Computed values

When the (10-1) surface of Ag5Au4Sn in P-1 is calculated with r2SCAN, the vacuum work function is 4.55 eV. We ran r2SCAN on cubic Be4TeO7 in F-43m, cubic and found that its ΔHf is -2.36 eV atom⁻¹. When the (211) surface plane of tetragonal Nb2MoB2 in P4/mbm, tetragonal is calculated with r2SCAN, the vacuum work function is 4.07 eV. When Mn2CoSn in Imm2 is calculated with r2SCAN, the rigidity modulus is 42 GPa and the Young's modulus (Y) is 111 GPa. When Ti5Al3C in P63/mcm (wavelength: 633, thickness: 10) is calculated with PBEsol, the b* is 7, the chroma C* is 8, the flat-surface solar absorptance is 42 %, the light transmittance τv of a layer of thickness 10 nm under daylight illumination is 23 %, the spectral width of the hyperbolic region is 0.00 eV and the reflectance difference between polarizations at 633 nm is 10 points. We ran PBEsol on tetragonal La4ThSb5 in I4/m, tetragonal and found that its calculated VBM–CBM gap is 0.00 eV. We ran r2SCAN on triclinic MgSiO3 in P-1, triclinic and found that its high-frequency dielectric constant is 2.77, its min. optical phonon freq. is 96 cm^-1, its highest phonon frequency at Γ with the non-analytical term correction is 1174 cm^-1 and its 1/ε∞ − 1/ε_0 is 0.265. In experiments on MgSiO3 (Pbca), the electronic permittivity is 2.76 (along a, 60 K, polarised infrared reflectance). When α-AgSbS2 in C2/c, monoclinic is calculated with r2SCAN+rVV10, the volume per atom is 23.2 Å³/atom. Experimentally, it has a volume of 23.17 Å³/atom (diffraction). We ran vdW-DF3-opt2 on rhombohedral Ge3Te4 in R-3m, rhombohedral and found that its magnetic moment per atom is 0.00 Bohr magnetons per atom. When orthorhombic ordered ZnTe0.8S0.2 in Imm2, orthorhombic is calculated with strained cells' stresses (r2SCAN+rVV10), the AMSET input longitudinal modulus is 92 GPa. When Ir2Cu in P-3m1 is calculated with Eliashberg theory (on r2SCAN's linear response, with PBEsol's spin-orbit correction), the r2SCAN electronic specific heat coefficient γ, including any spin-orbit correction is 6.30 mJ/(mol K²), the superconducting transition temperature from anisotropic Eliashberg theory in r2SCAN, including any correction for spin-orbit coupling is 0.0 K, the λ is 0.30, the superconducting Tc within the isotropic approximation to Eliashberg theory is 0.0 K, the r2SCAN λ⟨ω²⟩ with spin-orbit correction where applied is 98 meV² and the Allen-Dynes logarithmic average frequency ωln (r2SCAN, any SOC correction included) is 16.9 meV. We ran AMSET (on r2SCAN's bands) on Sn4SiS6 in Cc and found that its photodiode electron mobility μn is 19.1 cm²/Vs and its μh (photodiode) is 2.1 cm²/Vs. We ran HSE06 on monoclinic K3BP2 in C2/c, monoclinic and found that its calculated lowest direct bandgap is 2.60 eV. We ran r2SCAN on Y3MgO in Pm-3m and found that its ΔHf is -1.31 eV atom⁻¹. We ran r2SCAN, from the elastic constants on Cd2ZnS3 in Cmc21 and found that its polycrystalline longitudinal sound velocity is 4.54 km s⁻¹, its polycrystalline shear wave velocity vs is 2.17 km s⁻¹ and its θD from the elastic constants Cij is 254 K. When monoclinic BiSbTe3 in P21/m, monoclinic (temperature: 600, bands: hse06, carriers: electrons, doping: 19) is calculated with r2SCAN's bands fitted to HSE06's (with spin-orbit coupling), the input bandgap (HSE06+SOC) is 0.14 eV.